DFT-PBE predicts that h-WO3 [P6/mmm] has a Voigt–Reuss–Hill shear modulus of 112.5 GPa, a Hill-averaged Young's modulus of 278.5 GPa, a second-order elastic constant C11 of 372.0 GPa, a second-order elastic constant C12 of 86.91 GPa and a second-order elastic constant C13 of 31.19 GPa.

DFT-HSE06 gives orthorhombic CdGeAs2 [Aem2] (+0.8% biaxial strain in the (100) plane) a calculated band gap of 0.0 eV. In experiments on unstrained CdGeAs2 (I-42d), the band gap is 0.53 eV.

DFT-r2SCAN gives trigonal LiCsI2 [P-3m1] a V/N of 41 Å^3/atom.

DFT (LDA) gives Al2TeSe [R3m] a hole eff. mass (directional harmonic avg.) of 0.301 m_e, a Voigt–Reuss–Hill shear modulus of 18.75 GPa, a Hill-averaged Young's modulus of 47.00 GPa, a second-order elastic constant C11 of 86.33 GPa and a second-order elastic constant C12 of 23.28 GPa.

DFT-PBE gives HfNi2Si2 [I4/mmm] a near-Fermi-level density of states (DOS, window half-width ≈ 0.2 eV) of 0.524 states/eV per atom, a direction-averaged ωp of 5.295 eV, an in-plane Drude plasma frequency of 4.639 eV, an intraband plasma frequency ωp (E ∥ c) of 6.408 eV, a directionally averaged resistivity–mean free path product of 9.901 10⁻¹⁶ Ω m² and an ab-plane ρ × λ of 11.92 10⁻¹⁶ Ω m².

MACE-MPA-0 (machine-learned potential) predicts that orthorhombic InAlSc3YN6 [Pmm2] (+1.6% uniaxial strain along [100], other dimensions held) has an energy difference ΔE with respect to the unstrained lattice of 3.605 meV/atom and a longitudinal stress in uniaxial tension (+) or compression (−) of 6.023 GPa.

SevenNet-l3i5 (machine-learned potential) gives monoclinic SnCu2S3 [Cm] (Imm2 order) a V/N of 20 Å^3/atom. Experimentally, SnCu2S3 (Cc) has a volume of 20.06 Å³/atom (293 K, diffraction).

DFT-PBE gives orthorhombic CrDySb3 [Pbcm] an E_f of -0.4 eV atom⁻¹.